DFT results

Calculations on SrLi2InGe (space group I4mm) with PET-OMAD-S (machine-learned potential) (remark: without LO-TO splitting) yield a highest zone-center phonon frequency of 315 cm-1. With HISS, we obtain for CaPdAu (space group Imma, #74) a density of states within about 0.2 eV of the Fermi level of 0.234 states/eV per atom. With MACE-MPA-0 (machine-learned potential), we obtain for LaLuSbBi (space group R3m, #160) a bulk modulus of 52 GPa. Calculations on Ca₃FeRuSe₈ (space group R3m, #160) with DFT-LDA yield a computed band gap of 0.0 eV. Calculations on CuTa3Nb2Ru6 (space group P4mm) with HISS yield a volume of 15 Å³/atom. Calculations on PbCdSn₂Se₄ (space group Imma, #74) with DFT-LDA (remark: doubtful: it includes the strain energy of another functional's geometry) yield a formation energy of -0.4 eV/atom. Calculations on Co₄Si (space group I4/m, #87) (collinear AFM, moments changing sign from one (001) plane to the next) with r2SCAN meta-GGA yield a net magnetic moment of 0.0 μB/atom. Calculations on GaBNAs (space group Pmm2) with r2SCAN meta-GGA yield a density of states within about 0.2 eV of the Fermi level of 0.365 states/eV per atom and a mean Fermi velocity of 5.394 10⁵ m/s. With GGA-PBEsol, we obtain for SrCaPd₂O₆ (space group Amm2, #38) (uniaxial strain ∥ [010]: -2.4%, transverse dimensions constant) a computed smallest direct gap of 0.676 eV. Calculations on Ba₂CoAgN₂ (space group Pmmm, #47) with GGA-PBEsol yield a density of states within about 0.4 eV of the Fermi level of 0.496 states/eV per atom and a largest spin moment on one atom of 0.896 μB. Calculations on Cs₂HfBr₅I (space group I4mm, #107) (+2% biaxial strain in (110), no Poisson relaxation) with sX-LDA yield a computed smallest direct gap of 3.388 eV. Calculations on HfCo5 (space group F-43m) with GGA-PBEsol yield a lowest optical phonon at the zone centre (negative if imaginary) of 124.1 cm⁻¹. Calculations on Cd₃STe₂ (space group P3m1, #156) with GGA-PBEsol yield a lattice constant a of 4.435 Å, a lattice constant c of 21.79 Å, a density of 5.590 g/cm³ and a mean distance to the nearest neighbour of 2.667 Å. Calculations on NaF₅ (space group I4₁/amd, #141) with r²SCAN+D3(BJ) yield a mean electron effective mass of 0.47 m_e. Calculations on hexagonal MnFeGe with optB88-vdW yield a density of states within about 0.2 eV of the Fermi level of 1.212 states/eV per atom, a spin polarisation near the Fermi level of -27.08 % and a largest spin moment on one atom of 2.639 μB. Calculations on Cd₃Be₅S₄Se₄ (space group P3m1, #156) (at p = 8 GPa) with r2SCAN meta-GGA yield a mean electron effective mass of 0.33 m_e. Calculations on Gd2S3-type Y2O3 (space group Pnma) (at 10 GPa) with HSE06 hybrid DFT yield a lattice constant a of 5.857 Å, a lattice constant b of 3.260 Å, a lattice constant c of 12.58 Å, a density of 6.246 g/cm³, a mean distance to the nearest neighbour of 2.232 Å and a shortest distance from O to its first shell of neighbours of 2.200 Å. Measurements on Y2O3 (cubic, Ia-3) at ambient pressure find a density of 5 g/cm³. With HSE06 hybrid DFT, we obtain for Rb₂TiWN₄ (space group I4̄, #82) (+1% biaxial strain parallel to (001)) a volume of 19 Å³/atom. With r2SCAN meta-GGA, we obtain for V₃B₂ (space group P4/mbm, #127) (-1.6% biaxial strain parallel to (001)) a lattice constant a of 5.615 Å, a lattice constant c of 3.038 Å, a density of 6.049 g/cm³, a mean distance to the nearest neighbour of 2.062 Å, a shortest distance from B to its first shell of neighbours of 1.764 Å and a longest distance from B to its first shell of neighbours of 1.764 Å. Measurements on unstrained V3B2 (D5a, P4/mbm) find a = 5.76, c = 3.04 Å. Measurements on unstrained V3B2 (P4/mbm) find a density of 5.787 g/cm³ (X-ray density). With HSE06 hybrid DFT, we obtain for ZnPo (space group P63mc) a bulk modulus of 40 GPa. With GGA-PBEsol, we obtain for Hf4NiGaN2 (space group P-6m2) a density of states within about 0.2 eV of the Fermi level of 0.592 states/eV per atom. With r2SCAN meta-GGA, we obtain for In2Ga2Bi2AsSb (space group C2) a formation energy of -0.2 eV/atom. Calculations on Mn3Ni (space group I4/mmm) with GGA-PBEsol yield a volume of 11 Å³/atom. Calculations on Sb6SeS5 (space group P1) with r²SCAN+rVV10 yield a density of states within about 0.4 eV of the Fermi level of 0.099 states/eV per atom. Calculations on CaIr2Sn7 (space group I4/mmm) with BLYP yield a formation energy of -0.2 eV/atom. With vdW-DF3-opt1, we obtain for Zr5Sn2C3 (space group R-3m) a density of states within about 0.2 eV of the Fermi level of 0.293 states/eV per atom. Calculations on Li₃AcAs₂ (space group P3̄m1, #164) with SevenNet-l3i5 (machine-learned potential) yield an elastic constant C44 of 22.97 GPa, a Poisson's ratio (Hill average) of 0.296, a longitudinal speed of sound in a polycrystal of 3.650 km/s, a transverse speed of sound in a polycrystal of 1.963 km/s and an elastic Debye temperature of 237.9 K. With DFT-LDA, we obtain for GeBr4 (space group I-42m) (at 6 GPa) a hole mass (harmonic mean over directions) of 0.872 m_e. With r²SCAN+D3(BJ), we obtain for C₂H₅Cl (space group P2₁/c, #14) (at p = 1 GPa) a computed smallest direct gap of 6.033 eV. With HSE06 hybrid DFT, we obtain for YLuN₂ (space group P3̄m1, #164) (at p = 12 GPa) a computed band gap of 0.8 eV. Calculations on manganese distannide (space group P4/mmm, #123) with TM (remark: not the ground state) yield a volume of 21 Å³/atom. When MnSn2 (I4/mcm) is measured, the volume is 19.94 Å³/atom (157 K, diffraction). Calculations on ordered LaGe₀.₂₅Si₀.₇₅ (space group Pmm2, #25) (-1.5% biaxial strain parallel to (001)) with r2SCAN meta-GGA yield a density of states within about 0.2 eV of the Fermi level of 0.844 states/eV per atom, an energy relative to the unstrained cell of 5.155 meV/atom and a mean in-plane stress, positive in tension of -2.189 GPa.